As measured, ZnO (Fm-3m) has a = 4.28 Å (NaCl type) and a density of 6.91 g/cm³ (rock salt). According to GGA-PBEsol, rock salt ZnO has a unit-cell edge length a of 4.274 Å, a density of 6.923 g/cm³ and a ⟨dNN⟩ of 2.137 Å.
In the lab, MoB2 (R-3m) shows a = 3.01 Å (synchrotron XRD at 0.3 GPa) and a density of 7.12 g/cm³ (rhomb). At the GGA-PBEsol level, β-MoB₂ in No. 166 shows a unit-cell edge length a of 3.003 Å, a c-axis lattice parameter of 20.80 Å, a density of 7.213 g/cm³ and a ⟨dNN⟩ of 1.930 Å.
At the GGA-PBE level, LaScSi₂O₇ in No. 5 (-1% equibiaxial strain in (001)) shows a unit-cell edge length a of 6.902 Å, a lattice constant b of 8.805 Å, a c-axis lattice parameter of 4.768 Å, a density of 4.099 g/cm³, a ⟨dNN⟩ of 1.745 Å and a shortest Sc–X distance (X in the first shell) of 2.079 Å.
At the GGA-PBE level, BaNCTeCl in No. 11 (-2.4% equibiaxial strain in (100)) shows a unit-cell edge length a of 6.151 Å, a lattice constant b of 4.545 Å, a c-axis lattice parameter of 10.01 Å, a density of 3.925 g/cm³, a ⟨dNN⟩ of 2.071 Å and a shortest C–X distance (X in the first shell) of 1.183 Å.
At the GGA-PBEsol level, MgCdZn₂O₄ in No. 38 (-0.8% [010] uniaxial strain) shows a unit-cell edge length a of 3.331 Å, a lattice constant b of 7.791 Å, a c-axis lattice parameter of 8.274 Å, a density of 5.127 g/cm³, a ⟨dNN⟩ of 1.988 Å and a shortest Cd–X distance (X in the first shell) of 2.120 Å.
At the PBE+U level, Mg17Eu2Ru4 in I-42m shows a unit-cell edge length a of 10.05 Å and a c-axis lattice parameter of 10.06 Å.
At the GGA-PBE level, CoNiGeSi in No. 4 (-1.6% equibiaxial strain in (001)) shows a unit-cell edge length a of 4.503 Å, a lattice constant b of 4.482 Å, a c-axis lattice parameter of 4.672 Å, a density of 7.691 g/cm³, a ⟨dNN⟩ of 2.352 Å and a shortest Ni–X distance (X in the first shell) of 2.344 Å.
At the GGA-PBE level, RuIr₂NbO₈ in No. 35 (+1.6% [001] uniaxial strain) shows a unit-cell edge length a of 6.469 Å, a lattice constant b of 6.578 Å, a c-axis lattice parameter of 6.326 Å, a density of 8.715 g/cm³, a ⟨dNN⟩ of 1.996 Å and a shortest Ru–X distance (X in the first shell) of 1.987 Å.
According to GGA-PBEsol, CdHgSSe in No. 160 (-3% equibiaxial strain in (0001)) has a unit-cell edge length a of 4.110 Å, a c-axis lattice parameter of 21.30 Å, a density of 6.778 g/cm³, a ⟨dNN⟩ of 2.538 Å, a shortest S–X distance (X in the first shell) of 2.507 Å and a longest S bond length in the first coordination shell of 2.542 Å.
Experimentally, V (Im-3m) has a = 3.04 Å (bcc) and a density of 6.1 g/cm³ (bcc). According to GGA-PBEsol, V in No. 229 has a unit-cell edge length a of 2.959 Å, a density of 6.532 g/cm³ and a ⟨dNN⟩ of 2.562 Å.
At the GGA-PBEsol level, Pb₂P₂S₇ in No. 5 (-1% [001] uniaxial strain) shows a unit-cell edge length a of 11.82 Å, a lattice constant b of 6.158 Å, a c-axis lattice parameter of 7.525 Å, a density of 4.427 g/cm³, a ⟨dNN⟩ of 2.187 Å and a shortest P–X distance (X in the first shell) of 1.997 Å.
According to r²SCAN, SnSi₅ in No. 11 (+1% equibiaxial strain in (001)) has a unit-cell edge length a of 5.681 Å, a lattice constant b of 4.010 Å, a c-axis lattice parameter of 11.89 Å, a density of 3.178 g/cm³, a ⟨dNN⟩ of 2.392 Å and a shortest Si–X distance (X in the first shell) of 2.345 Å.